First-principles data

Formula	Symmetry	Case	Functional	Calculated band gap [eV]	observed
Ag3PO4 (silver orthophosphate)	P-43n, no. 218	[001] axis strained uniaxially by -0.8%	HSE06 hybrid DFT	1.8	-
Cd4MnPd5	P4/mmm, no. 123	antiferromagnetic order between adjacent (110) planes	DFT (PBEsol)	0.0	-
Bi2OS2	P4/nmm	-	HSE06+D3(BJ)	1.2	band gap = 0.99 eV (tetragonal layered, CeOBiS2 type, powder, diffuse reflectance)
zinc blende aluminum nitride	-	-	DFT-LDA	3.2	band gap = 5.4 eV (zincblende, indirect)
BaFeSbO6	P312, no. 149	lattice fixed to that of BaRuSbO6	HSE06 hybrid DFT	2.1	-
cubic perovskite barium ruthenate	-	under 12 GPa pressure	HSEsol	0.0	-
Mo6Pt7	R-3m, no. 166	-	HISS	0.0	-
La6IrO12	R-3, no. 148	+3% biaxial strain parallel to (0001), zero out-of-plane strain	r2SCAN meta-GGA	1.1	-
CaAs	P-62m, no. 189	[0001] axis strained uniaxially by -0.5%	HSE06 hybrid DFT	0.4	-
CsCaBiBr6	P-31c, no. 163	-	DD-RSH-CAM	6.0	-
NaK5P2	P3m1	-	PBEsol+D3(BJ)	0.3	-
Pb5Sn3	P4/mmm	-	HSEsol	0.0	-
In2Sb2S3Te3	P2/m, no. 10	shear strain of +3.6% between the [100] and [010] directions	r²SCAN+D4	0.0	-
Y6WO12	R-3, no. 148	[0001] axis strained uniaxially by +1%	HSE12s	4.8	-
LiCa2AgCl6	R3, no. 146	+2% biaxial strain parallel to (0001), zero out-of-plane strain	HSE06 hybrid DFT	5.2	-
C12H4Br4O2	P2_1/c, no. 14	-	r²SCAN0	2.2	-